Simulation summary

| Crystal | Symmetry | System | Method | Remark | Result | experiment |
|---|---|---|---|---|---|---|
| Ba5Nb4O15 | No. 164 | - | r2SCAN | - | atomic volume 14 Å^3/atom | volume 14.28 Å³/atom (298 K, diffraction) |
| ordered Mg0.2Zn0.8S | No. 82 | - | HSE06 | - | theoretical minimum direct band gap 3.65 eV | - |
| Zr3Cr2Ga6 | No. 59 | (1 0 0) surface | r2SCAN | - | specific surface energy 1.7 J m-2 | - |
| MnGa3 | P42/mnm | - | r2SCAN+DMFT at 600 K with a fixed double counting, paramagnetic | - | theoretical paramagnetic-phase band gap from dynamical mean-field theory 0.0 eV; largest DMFT instantaneous on-site magnetic moment (z component) 2.07 Bohr magnetons; long-lived local magnetic moment (DMFT) 0.81 Bohr magnetons | - |
| Mn3Fe26 | No. 160 | - | PBEsol+DMFT at 600 K with a fixed double counting, paramagnetic | - | theoretical paramagnetic-phase band gap from dynamical mean-field theory 0.0 eV; largest DMFT instantaneous on-site magnetic moment (z component) 2.72 Bohr magnetons; largest long-lived local moment of the paramagnet along a single axis from dynamical mean-field theory 2.40 Bohr magnetons | - |
| Al | P6/mmm | - | r2SCAN | - | ρ_calc 2.01 g/cm^3; energy relative to competing phases 348 meV per atom; atomization energy per atom 3.24 eV atom⁻¹; DOS at the Fermi level 0.51 per eV per atom | Al (cubic, Fm-3m): density 2.7 g/cm³ (293 K); Al (fcc, Fm-3m): cohesive energy 324 kJ/mol (0 K) |
| BaBi2W2Mo2O16 | No. 15 | NM calculation | r2SCAN+rVV10 | - | atomic volume 14 Å^3/atom | - |
| Hf3Si2 | No. 127 | NM calculation | r2SCAN | - | heat of formation -0.8 eV atom⁻¹ | - |
| Sc5MgCo4 | P4/mmm | - | r2SCAN | - | maximum atomic magnetic moment μ_max 1.28 Bohr magnetons; magnetization 0.10 T; abs(P(EF)) 38 %; lowest energy among non-FM spin configurations, referenced to FM 6 meV per magnetic atom | - |
| SrAuP | P63/mmc | (10-12) surface | r2SCAN+rVV10 | - | work function φ 3.1 eV | - |
| TiV3O9 | C2/m | - | r2SCAN+U | - | heat of formation -2.6 eV atom⁻¹ | - |
| Li2FeTi3O8 | No. 160 | - | r2SCAN | - | ρ_calc 3.89 g/cm^3; energy relative to competing phases 42 meV per atom; atomization energy per atom 6.00 eV atom⁻¹; DOS at the Fermi level 0.09 per eV per atom | - |
| Ti2As | No. 139 | - | r2SCAN | - | modulus of rigidity 65.6 GPa; elastic modulus 171 GPa | - |
| LiBaP | No. 194 | - | HSE06 | - | theoretical electronic band gap 1.7 eV | - |
| KNi2S2 | No. 139 | (1 0 3) surface | r2SCAN | - | work function φ 3.9 eV | - |
| ordered Mg0.5Hg0.5Te | No. 122 | - | r2SCAN | - | modulus of rigidity 14 GPa; elastic modulus 36 GPa | - |
| Er2S3 | No. 62 | - | HSE06, without spin-orbit coupling | 4f levels left out | theoretical absorber band gap in the cell 1.38 eV | Er2S3 (monoclinic, P21/m): band gap 2.58 eV (single crystal) |
| Li2CaI4 | No. 12 | - | r2SCAN | - | ρ_calc 3.60 g/cm^3; energy relative to competing phases 23 meV per atom; atomization energy per atom 3.04 eV atom⁻¹ | - |
| NaCaP | No. 216 | - | r2SCAN+rVV10 | - | atomic volume 25 Å^3/atom | - |
| CaInF5 | No. 15 | - | r2SCAN | - | heat of formation -3.4 eV atom⁻¹ | - |
| Hf5CuSn3 | No. 193 | (0001) surface | PBEsol | - | work function φ 3.7 eV | - |
| AgCoF6 | No. 2 | - | r2SCAN+U | - | compression modulus 28 GPa | - |
| V2O3 | No. 15 | - | G0W0@HSE06 | - | minimum spin-conserving direct band gap (HSE06+G0W0) 2.32 eV; CBM spin splitting ΔE_CBM (G₀W₀/HSE06) 0.00 eV; HSE06+G0W0 band gap 2.25 eV; valence band edge spin splitting (HSE06+G0W0) 0.00 eV | band gap 0.75 eV (monoclinic, antiferromagnetic insulator, single crystal, optical conductivity) |
| Cu2MnGeTe4 | No. 121 | (0 0 1) surface | r2SCAN | may be polar | specific surface energy 0.8 J m-2 | - |